DFT results

CaAg2S2 (P-3m1) by HSE → cell length a 4.199 Å, lattice constant c 6.842 Å, calculated density 5.085 g/cm³, average nearest-neighbor distance 2.681 Å, d_min(Ca–first shell) 2.876 Å, distance from Ca to its farthest first-shell neighbor 2.876 Å
RuRh8 (I4/mmm), under biaxial strain of -1% in the (001) plane by r²SCAN → cell length a 7.988 Å, lattice constant c 3.833 Å, calculated density 12.55 g/cm³, average nearest-neighbor distance 2.636 Å, d_min(Rh–first shell) 2.624 Å, distance from Rh to its farthest first-shell neighbor 2.725 Å
MnNi2 (P2_1/m), under uniaxial strain of -3% in the [100] direction by GGA-PBEsol → cell length a 2.406 Å, lattice constant b 4.048 Å, lattice constant c 6.638 Å, calculated density 9.000 g/cm³, average nearest-neighbor distance 2.406 Å, d_min(Ni–first shell) 2.406 Å
HfTiMoPd (P4mm) by r²SCAN → cell length a 3.249 Å, lattice constant c 6.386 Å, calculated density 10.56 g/cm³, average nearest-neighbor distance 2.766 Å
Pb2SiGe2 (Cm), +1% uniaxial strain along [100] by r²SCAN → cell length a 22.89 Å, lattice constant b 4.227 Å, lattice constant c 6.196 Å, calculated density 6.758 g/cm³, average nearest-neighbor distance 2.547 Å, d_min(Ge–first shell) 2.409 Å
Co2Pt2PdNi (P4mm), -0.75% biaxial strain in the (001) plane by GGA-PBEsol → cell length a 2.639 Å, lattice constant c 10.97 Å, calculated density 14.64 g/cm³, average nearest-neighbor distance 2.602 Å, d_min(Pd–first shell) 2.592 Å, distance from Pd to its farthest first-shell neighbor 2.639 Å
TaNb3Co4P4 (Pm) by r²SCAN → cell length a 6.101 Å, lattice constant b 3.574 Å, lattice constant c 6.908 Å, calculated density 9.034 g/cm³, average nearest-neighbor distance 2.337 Å, β angle of the conventional unit cell 90.03 degrees
In3GaAs4 (I4/mmm), +1.6% biaxial strain in the (001) plane by r²SCAN → cell length a 5.706 Å, lattice constant c 11.12 Å, calculated density 6.545 g/cm³, average nearest-neighbor distance 2.735 Å, d_min(Ga–first shell) 2.635 Å, distance from Ga to its farthest first-shell neighbor 2.853 Å
C30H10F6N2O4S2 (P2_1/c), at 2 GPa by r2SCAN+D3(BJ) → cell length a 17.23 Å, lattice constant b 4.764 Å, lattice constant c 12.89 Å, calculated density 2.013 g/cm³, average nearest-neighbor distance 1.244 Å, d_min(H–first shell) 1.076 Å [lab value: C30H10F6N2O4S2 (P21/c): a = 18.764, b = 4.777, c = 13.468 Å (single crystal, 296 K, single-crystal X-ray diffraction, on the paper's own axes)]
UNiP2 (P4/nmm), under biaxial strain of +1% in the (001) plane by GGA-PBEsol → cell length a 3.732 Å, lattice constant c 8.848 Å, calculated density 9.665 g/cm³, average nearest-neighbor distance 2.516 Å, d_min(U–first shell) 2.808 Å, distance from U to its farthest first-shell neighbor 2.982 Å
BaFeS2O8 (P-3m1), under uniaxial strain of +0.75% in the [0001] direction by HSE → cell length a 5.210 Å, lattice constant c 7.499 Å, calculated density 3.630 g/cm³, average nearest-neighbor distance 1.641 Å, d_min(Ba–first shell) 2.878 Å, distance from Ba to its farthest first-shell neighbor 3.041 Å
LaCoIr (Imma), at 5 GPa by r²SCAN → cell length a 5.160 Å, lattice constant b 5.421 Å, lattice constant c 7.252 Å, calculated density 12.77 g/cm³, average nearest-neighbor distance 2.721 Å, d_min(Ir–first shell) 2.605 Å
ordered KAu2As0.5P0.5 (C2), ordered, space group I-4 by GGA-PBEsol → cell length a 8.035 Å, lattice constant b 15.35 Å, lattice constant c 5.685 Å, calculated density 6.505 g/cm³, average nearest-neighbor distance 2.668 Å
AgAu3Sn (C2/c) by GGA-PBEsol → cell length a 5.043 Å, lattice constant b 14.72 Å, lattice constant c 5.096 Å, calculated density 15.04 g/cm³, average nearest-neighbor distance 2.894 Å, β angle of the conventional unit cell 107.3 degrees
HfTa2C (Cmmm), under uniaxial strain of +2% in the [100] direction by r²SCAN → cell length a 4.889 Å, lattice constant b 8.618 Å, lattice constant c 3.079 Å, calculated density 14.14 g/cm³, average nearest-neighbor distance 2.213 Å, d_min(Ta–first shell) 2.137 Å
CrCoPt2 (P4/mmm), +1.5% biaxial strain in the (001) plane by GGA-PBEsol (remark: doubtful) → cell length a 3.846 Å, lattice constant c 3.632 Å, calculated density 15.49 g/cm³, average nearest-neighbor distance 2.645 Å, d_min(Pt–first shell) 2.645 Å, distance from Pt to its farthest first-shell neighbor 2.719 Å [lab value: unstrained CrCoPt2 (P4/mmm): a = 3.819, c = 3.746 Å (diffraction)]
Mg4Pt3In (P4/mmm) by r²SCAN → cell length a 4.218 Å, lattice constant c 7.569 Å, calculated density 9.832 g/cm³, average nearest-neighbor distance 2.777 Å
NbW3Ni4Ge4 (Pm) by r²SCAN → cell length a 6.247 Å, lattice constant b 3.626 Å, lattice constant c 7.196 Å, calculated density 11.92 g/cm³, average nearest-neighbor distance 2.425 Å, β angle of the conventional unit cell 90.91 degrees
PdPt2NiGe2 (P3m1), at 3 GPa by r²SCAN → cell length a 3.995 Å, lattice constant c 6.428 Å, calculated density 13.10 g/cm³, average nearest-neighbor distance 2.441 Å, d_min(Ni–first shell) 2.372 Å, distance from Ni to its farthest first-shell neighbor 2.754 Å
RuNiAl2 (P4/mmm) by r²SCAN → cell length a 4.074 Å, lattice constant c 3.011 Å, calculated density 7.102 g/cm³, average nearest-neighbor distance 2.533 Å, d_min(Ni–first shell) 2.533 Å, distance from Ni to its farthest first-shell neighbor 2.533 Å
UPt2In (I4/mmm), under biaxial strain of +3% in the (001) plane by GGA-PBEsol → cell length a 4.903 Å, lattice constant c 6.519 Å, calculated density 15.75 g/cm³, average nearest-neighbor distance 2.944 Å, d_min(U–first shell) 2.944 Å, distance from U to its farthest first-shell neighbor 2.944 Å
Co3Ni2AgIn2 (R3m) by r²SCAN → cell length a 4.294 Å, lattice constant c 21.35 Å, calculated density 9.230 g/cm³, average nearest-neighbor distance 2.547 Å
ordered GaSe0.25S0.75 (P1) by HSE06+D3 → cell length a 3.636 Å, lattice constant b 6.294 Å, lattice constant c 8.252 Å, calculated density 4.128 g/cm³, average nearest-neighbor distance 2.348 Å
CsCl-type lead(II) telluride, at 1.5 GPa by r²SCAN → cell length a 3.943 Å, calculated density 9.070 g/cm³, average nearest-neighbor distance 3.415 Å, d_min(Te–first shell) 3.415 Å, distance from Te to its farthest first-shell neighbor 3.415 Å, ΔV/V0 -3.345 % [lab value: PbTe (altaite, Fm-3m) at ambient pressure: density = 8.16 g/cm³ (293 K)]
delafossite YCuO2 (R-3m), under biaxial strain of +1% in the (0001) plane by HSE → cell length a 3.557 Å, lattice constant c 17.02 Å, calculated density 4.928 g/cm³, average nearest-neighbor distance 1.940 Å, d_min(Y–first shell) 2.290 Å, distance from Y to its farthest first-shell neighbor 2.290 Å [lab value: unstrained YCuO2 (delafossite, R-3m): a = 3.533, c = 17.136 Å]
Zr5TaGe4 (P4/m), under biaxial strain of +1% in the (001) plane by r²SCAN → cell length a 7.154 Å, lattice constant c 3.741 Å, calculated density 8.045 g/cm³, average nearest-neighbor distance 2.709 Å, d_min(Zr–first shell) 2.744 Å, distance from Zr to its farthest first-shell neighbor 2.903 Å
Y2Pd3ZnSi4 (P-4m2), under biaxial strain of +1% in the (001) plane by r²SCAN → cell length a 4.129 Å, lattice constant c 10.08 Å, calculated density 6.522 g/cm³, average nearest-neighbor distance 2.562 Å, d_min(Y–first shell) 3.130 Å, distance from Y to its farthest first-shell neighbor 3.269 Å
AgO (P21/c) by r²SCAN → cell length a 5.788 Å, lattice constant b 3.524 Å, lattice constant c 5.541 Å, calculated density 7.614 g/cm³, average nearest-neighbor distance 2.055 Å, β angle of the conventional unit cell 107.0 degrees [lab value: density = 7.483 g/cm³ (298 K)]
Ta4AlGe (I422) by r²SCAN → cell length a 6.283 Å, lattice constant c 5.120 Å, calculated density 13.53 g/cm³, average nearest-neighbor distance 2.646 Å
thortveitite-type Mg2As2O7 (C2/m), +1% uniaxial strain along [010] by r²SCAN → cell length a 6.513 Å, lattice constant b 8.622 Å, lattice constant c 4.766 Å, calculated density 3.957 g/cm³, average nearest-neighbor distance 1.754 Å, d_min(O–first shell) 1.682 Å [lab value: Mg2As2O7 (C2/m): a = 6.567, b = 8.524, c = 4.739 Å (X-ray diffraction, on the paper's own axes); unstrained Mg2As2O7 (thortveitite type, C2/m): density = 3.982 g/cm³ (directly measured density)]
Ca3SnGe5P6 (Cm) by r²SCAN → cell length a 6.686 Å, lattice constant b 11.59 Å, lattice constant c 8.601 Å, calculated density 4.063 g/cm³, average nearest-neighbor distance 2.585 Å, β angle of the conventional unit cell 105.0 degrees
ordered Hf0.5Ti0.5S1.25Se0.75 (Pm) by HSE06+D3 → cell length a 6.152 Å, lattice constant b 3.563 Å, lattice constant c 12.14 Å, calculated density 5.306 g/cm³, average nearest-neighbor distance 2.475 Å, β angle of the conventional unit cell 90.80 degrees